At the SevenNet-l3i5 (machine-learned potential) level, GeSi2 in C2/m (-1.5% [100] uniaxial strain) shows an elastic strain energy of 1.605 meV atom⁻¹ and a uniaxial stress (tension positive) of -1.588 GPa.
According to DFT (PBEsol), BaSnS2 in P21/c (-1% uniaxial strain along [010]) has a V/N of 27.9 Å3/atom. Experimentally, unstrained BaSnS2 (P21/c) has a volume of 28.57 Å³/atom (diffraction).
At the DFT (PBEsol) level, SiGe in P21/m (+2.4% (001) biaxial strain) shows a calculated bandgap energy of 0.19 eV. As measured, Si0.5Ge0.5 (alloy, amorphous) has an optical gap of 1.43 eV (film, hydrogenated a-Si,Ge:H, about 50 at.% Ge, magnetron sputtered, Tauc plot).
According to PBE0@PBE, PtZrS4 in P2/m has a calculated smallest valence-to-conduction band gap at the same k-point of 2.413 eV.